Simulation summary

formula & symmetry & method & remark & result & lab value \\
\hline
Lu$_{3}$TaO$_{4}$N$_{2}$ & P1 & hybrid DFT (HSE06) & - & V/N 14 Å3/atom & - \\
SrOs$_{2}$Ge$_{2}$ & I4/mmm & DFT (r2SCAN) & - & V/N 19 Å3/atom & - \\
TiTa$_{3}$Se$_{2}$ & P4mm & DFT (r2SCAN) & - & total magnetic moment per atom 0.0 μB/atom & - \\
KPdCrF$_{6}$ & P4/nmm & r2SCAN+U & the magnetic order is undecided & maximum magnetic moment on an individual atom 2.43 μ_B; magnetization 0.43 T; FM stabilisation energy against the most favourable competing order 0.0 meV per magnetic atom & - \\
LiZnVO₄ (lithium zinc vanadate) & I2₁2₁2₁ & hybrid DFT (HSE06) & - & computed E$_{gap}$ 4.8 eV & - \\
K$_{2}$PtBr$_{5}$ & Cmcm & r2SCAN+rVV10 & - & ΔH$_{f}$ -1.2 eV per atom & - \\
NaLiGeF$_{6}$ & R3 & an optimally tuned hybrid (PBE-based, with a spin-orbit correction) & - & computed band gap indirectness (E$_{dir}$ − E$_{g}$) from the optimally tuned hybrid 0.04 eV & - \\
HgGa$_{2}$S$_{4}$ & I-4 & HSEsol & - & computed lowest direct bandgap 2.66 eV; ρ 5.02 g/cm3; energy relative to the most stable decomposition products -43 meV atom⁻¹ & smallest direct gap 2.84 eV (thiogallate, 300 K, optical), density 4.95 g/cm³ (chalcopyrite type) \\
Ag$_{2}$O & Pmmm & DFT (PBE) & - & ΔH$_{f}$ 0.0 eV per atom & Ag2O (Pn-3m): formation enthalpy -31.05 kJ/mol (298.15 K) \\
Y$_{3}$Co$_{2}$Ni$_{7}$ & R-3m & DFT (r2SCAN) & - & V/N 14 Å3/atom & - \\
CsBaCrF$_{6}$ & P3m1 & r2SCAN+U & - & V/N 16 Å3/atom & - \\
chalcopyrite AgInTe$_{2}$ & - & r2SCAN+rVV10 & - & V/N 33 Å3/atom & volume 33.02 Å³/atom (diffraction) \\
2H-NbS$_{2}$ & P6$_{3}$/mmc & r2SCAN+rVV10 & - & magnitude of the spin polarization at the Fermi level 71 % & - \\
Cr$_{2}$ClF$_{5}$ & I4$_{1}$md & r2SCAN+U & - & ρ 2.73 g/cm3; energy relative to the most stable decomposition products 46 meV atom⁻¹ & - \\
Sr$_{4}$PS$_{2}$Cl & Cmmm & hybrid DFT (HSE06) & - & computed lowest direct bandgap 2.20 eV & - \\
K$_{3}$P$_{11}$ & Pbcn & hybrid DFT (HSE06) & - & V/N 29 Å3/atom & volume 26.83 Å³/atom (diffraction) \\
NaOH & Cm & r2SCAN+rVV10 & - & ΔH$_{f}$ -1.4 eV per atom & NaOH (rhombic, Cmcm): formation enthalpy -425 kJ/mol (298 K) \\
Be$_{2}$C & Fm-3m & DFT (r2SCAN) & - & B$_{0}$ 207 GPa & - \\
Zn3CrTe4 & I213 & DFT (r2SCAN) & - & total magnetic moment per atom 0.5 μB/atom & - \\
Sr2CoGaO5 & Cc & r2SCAN+U & - & ΔH$_{f}$ -2.4 eV per atom & - \\
CuMnO$_{3}$ & Im-3 & DFT (r2SCAN) & - & ΔH$_{f}$ -1.4 eV per atom & - \\
Ca4FeO5 & C2 & r2SCAN+U & - & ΔH$_{f}$ -2.9 eV per atom & - \\
Cr2AsP3 & Pm & DFT (r2SCAN) & - & total magnetic moment per atom 0.0 μB/atom & - \\
Cu2GaAlSe4 & Pc & DFT (r2SCAN) & - & total magnetic moment per atom 0.0 μB/atom & - \\
(CNCl)(CCl$_{4}$) & P2$_{1}$/m & r2SCAN+D4 & - & ρ 1.77 g/cm3 & - \\
NbI$_{2}$Cl$_{2}$ & Immm & DD-r2SCANH with spin-orbit coupling & - & excess of the smallest direct bandgap over the fundamental bandgap at the DD-r2SCANH level 0.00 eV & - \\
Hg$_{3}$V$_{2}$O$_{8}$ & R-3m & DFT (r2SCAN) & - & ρ 7.47 g/cm3; energy relative to the most stable decomposition products 60 meV atom⁻¹; cohesive energy of the solid 4.07 eV per atom & - \\
Sc$_{3}$Mn$_{2}$Ge$_{3}$ & Cmcm & DFT (PBE) & - & ΔH$_{f}$ -0.6 eV per atom & - \\
CrN$_{2}$ & P6$_{3}$/mmc & DFT (r2SCAN) & - & shear modulus 249.8 GPa; modulus of elasticity 604 GPa & - \\
Li$_{7}$Pb$_{2}$ & P-3m1 & DFT (r2SCAN) & - & V/N 18 Å3/atom & volume 18.66 Å³/atom (diffraction) \\
KMnFeO$_{4}$ & P1 & r2SCAN+U & - & ΔH$_{f}$ -1.9 eV per atom & - \\
UNpMnB$_{6}$ & Pbam & DFT (r2SCAN) & - & ρ 10.56 g/cm3; energy relative to the most stable decomposition products 43 meV atom⁻¹; cohesive energy of the solid 6.12 eV per atom; Fermi-level density of states 0.40 per eV per atom & - \\